Simulation summary

With evGW0@PBEsol, we obtain for ZnAl2O4 spinel (Fd-3m, no. 227) ((111) in-plane biaxial strain of +2.4%) a theoretical smallest direct gap of 6.317 eV.

Calculations on trigonal ordered AlTe0.5Se0.5 (P3m1, no. 156) with HSE06+D3 yield a theoretical smallest direct gap of 2.302 eV, a shear modulus (Hill average) of 13.37 GPa, a Young's modulus (Hill average) of 33.13 GPa, an elastic constant C11 of 82.70 GPa, an elastic constant C12 of 20.47 GPa and an elastic constant C13 of 5.04 GPa.

With LDA, we obtain for MgO (Pm-3m) a theoretical smallest direct gap of 3.497 eV. In the lab, MgO (Fm-3m) shows a band gap of 7.8 eV (direct).

Calculations on orthorhombic Ta3N5 (Cmcm, no. 63) (+3% uniaxial deformation along [001]) with HSE yield a theoretical smallest direct gap of 2.448 eV.

With HSEsol, we obtain for orthorhombic SrIn2O4 (Ama2, no. 40) ((001) in-plane biaxial strain of -0.75%) a theoretical smallest direct gap of 2.675 eV. In experiments on unstrained SrIn2O4 (tunnel structure, Pnma), the band gap is 3.6 eV.

Calculations on rhombohedral BSe (R3m, no. 160) with LAK yield a theoretical smallest direct gap of 3.483 eV.

Calculations on orthorhombic Y3Sc2GaN6 (Pmm2, no. 25) with vdW-DF-cx yield a theoretical smallest direct gap of 0.305 eV.

With LDA, we obtain for C14H10P2 (P21/c) a theoretical smallest direct gap of 2.115 eV.

With GW (G₀W₀@r2SCAN), we obtain for rhombohedral Na4CdAs2 (R-3m, no. 166) ((0001) in-plane biaxial strain of +1.2%) a theoretical smallest direct gap of 1.589 eV.

Calculations on monoclinic Bi4Sb2Se9 (Cm, no. 8) with HSE06+D3(BJ) yield a theoretical smallest direct gap of 0.637 eV.

With HSE, we obtain for tetragonal Cs2ScI5 (P4/mmm, no. 123) (+0.75% uniaxial deformation along [001]) a theoretical smallest direct gap of 3.137 eV, an energy relative to the unstrained cell of 0.232 meV/atom and a uniaxial stress, positive in tension of 0.202 GPa.

Calculations on Cs2PbF6 (Fm-3m) (on the lattice of Cs2SnF6) with HSE yield a theoretical smallest direct gap of 5.828 eV.

Calculations on trigonal ordered Mg0.2Hg0.8S (P3m1, no. 156) (uniaxially strained by -3% along [1-100], zero transverse strain) with HSE yield a theoretical smallest direct gap of 0.722 eV.

Calculations on monoclinic Bi3GaS3Te3 (Pm, no. 6) ((001) in-plane biaxial strain of +2.4%) with r2SCANh yield a theoretical smallest direct gap of 1.226 eV and a median energy of the optical transitions of 3.528 eV.

Calculations on rhombohedral COS (R3m, no. 160) (P = 3 GPa) with GW (G₀W₀@r2SCAN) yield a theoretical smallest direct gap of 8.039 eV.

With PBEsol0, we obtain for monoclinic ordered Al0.5Ga0.5Se (Cm, no. 8) a theoretical smallest direct gap of 2.968 eV.

Calculations on B2PAs (I-42d) (+1.6% uniaxial strain along [001], other dimensions held) with TASK yield a theoretical smallest direct gap of 1.820 eV.

Calculations on monoclinic BaIn2O4 (P21/m, no. 11) ((100) in-plane biaxial strain of -0.8%) with HSE yield a theoretical smallest direct gap of 3.884 eV. When unstrained BaIn2O4 (monoclinic, P21/c) is measured, the band gap is 2.8 eV (powder, diffuse reflectance).

Calculations on monoclinic Zn2Si2As3Sb (C2, no. 5) with HSE yield a theoretical smallest direct gap of 1.401 eV and a hole mass (harmonic mean over directions) of 0.183 m_e.

With B1WC, we obtain for orthorhombic Hg2CdO3 (Cmc21, no. 36) (with the lattice vectors of Hg2ZnO3) (remark: doubtful) a theoretical smallest direct gap of 1.098 eV.

Calculations on rhombohedral Hg3Al2Se6 (R3, no. 146) with GGA-PBEsol yield a theoretical smallest direct gap of 0.604 eV.

Calculations on PbBPO5 (P3221) with HSE yield a theoretical smallest direct gap of 6.192 eV and a median energy of the optical transitions of 11.63 eV.

Calculations on trigonal SrNb2O6 (P-31m, no. 162) ((0001) in-plane biaxial strain of -1.6%) with GGA-PBEsol yield a theoretical smallest direct gap of 3.783 eV. Measurements on unstrained SrNb2O6 (P21/c) find a band gap of 4.18 eV (powder, UV-vis diffuse reflectance absorption edge).

Calculations on Ba3SrNb2O9 (P-3m1) (+2.25% shear strain between [0001] and [11-20]) with GGA-PBEsol yield a theoretical smallest direct gap of 3.052 eV.

With HSE, we obtain for trigonal AgLi2AcBi2 (P-3m1, no. 164) a theoretical smallest direct gap of 0.936 eV.

With r²SCAN, we obtain for trigonal ordered Mg0.5Zn0.5O (P3m1, no. 156) (uniaxially strained by +3% along [11-20], zero transverse strain) a theoretical smallest direct gap of 2.191 eV. In the lab, Mg0.5Zn0.5O (alloy, P63mc) shows a band gap of 4.5 eV (film).

Calculations on trigonal Pb4Sn2Se5Te (P3m1, no. 156) (shear strain of +2.4% between the [1-100] and [11-20] directions) with HISS yield a theoretical smallest direct gap of 0.415 eV.

Calculations on monoclinic Pb2Zr3O8 (C2/m, no. 12) ((010) in-plane biaxial strain of +1%) with MN12-SX yield a theoretical smallest direct gap of 4.773 eV.

With r2SCANh, we obtain for CaTe2O5 (C2/c) a theoretical smallest direct gap of 4.346 eV.

With GW (G₀W₀@r2SCAN), we obtain for tetragonal Sr3Sc2O6 (I4/mmm, no. 139) (shear strain of +2.25% between the [100] and [001] directions) a theoretical smallest direct gap of 4.069 eV.

Calculations on rock-salt KBr with PBEsol+D3(BJ) yield a theoretical smallest direct gap of 4.331 eV. As measured, KBr (Fm-3m) has a band gap of 7.6 eV.

Calculations on Na4GaBr5 (C2/m) with HSE yield a theoretical smallest direct gap of 4.501 eV.